NbRu2Fe in P4/mmm by SevenNet-0 (machine-learned potential) → volume per atom 14.5 Å³ per atom
tetragonal carbon in I4/mmm by r2SCAN+D3(BJ)-ATM → volume per atom 7.3 Å³ per atom [experiment: C (Fd-3m): volume 5.67 Å³/atom (313 K, diffraction)]